How well do first-principles methods describe Ag2PO3F (C2/c)?

Volume. Calculations give 13.43 Å³/atom with r2SCAN meta-GGA. In the lab it is 13.63 Å³/atom (293 K, diffraction).